Calculated properties

| Compound | Symmetry | Case | Theory | Remark | Result | expt. |
|---|---|---|---|---|---|---|
| Pb₄Se₄SnTe | R3m | - | MACE-MPA-0 (machine-learned potential) | doubtful: it includes the strain energy of another functional's geometry | ΔHf -0.52 eV/atom | - |
| B2 CoTi | Pm3̄m | - | DFT (LDA) | - | total magnetic moment per atom 0.00 μB per atom | - |
| zinc-blende GaP | F-43m | +2% biaxial strain in the (110) plane, other dimensions held | PW91 | - | hole effective mass mh* harmonically averaged over directions 0.166 m₀; ΔE vs. the undeformed cell 9.654 meV per atom; mean in-plane stress σ∥ (positive = tensile) 3.565 GPa | unstrained GaP (F-43m): hole mass = 0.5 m_e (298 K) |
| chalcopyrite AlCuS₂ | - | - | PW91 | - | calculated smallest direct gap 1.651 eV | band gap = 3.5 eV (chalcopyrite, 298 K) |
| Ge₃N₈Si₂Sn | Pm | +2.25% shear, axes [001] and [010] | r2SCAN+rVV10 | doubtful | hole effective mass mh* harmonically averaged over directions 1.823 m₀ | - |
| Ta3NbS7Se | P3m1 | -1.5% biaxial strain in the (0001) plane | r2SCAN+SOC | doubtful | near-Fermi-level density of states (DOS, window half-width ≈ 0.4 eV) 0.602 states/eV per atom | - |
| Ge₂Sc₂Te₅ | P3̄m1 | +1% equibiaxial strain in (112̄0), other strain components zero | DFT-HSE06 | - | calculated smallest direct gap 1.147 eV | - |
| rutile-type F₂Pd | - | - | MACE-MPA-0 (machine-learned potential) | - | volume per atom 14.6 Å³ per atom | volume = 13.64 Å³/atom (diffraction) |
| Al5P4As | I-4 | -3% biaxial strain in the (001) plane | DFT-PBEsol | - | cell parameter a 8.453 Å; c-axis length 5.677 Å; theoretical density 2.733 g/cm3; mean nearest-neighbor separation 2.354 Å; shortest P–X distance (X in the first shell) 2.345 Å; maximum distance from P to its first-shell neighbors 2.351 Å | - |
| Pb₃Si₅ | Pmm2 | under biaxial strain of +2% in the (001) plane | PET-OMat-S (machine-learned potential) | - | ΔE vs. the undeformed cell 2.948 meV per atom; mean in-plane stress σ∥ (positive = tensile) 0.883 GPa | - |
| Al₈MoTi₃ | Imm2 | under biaxial strain of +3% in the (001) plane | MACE-MPA-0 (machine-learned potential) | - | ΔE vs. the undeformed cell 14.67 meV per atom; mean in-plane stress σ∥ (positive = tensile) 4.557 GPa | - |
| Si₄TaW | C2/m | - | DFT-r2SCAN | - | near-Fermi-level density of states (DOS, window half-width ≈ 0.2 eV) 0.226 states/eV per atom | - |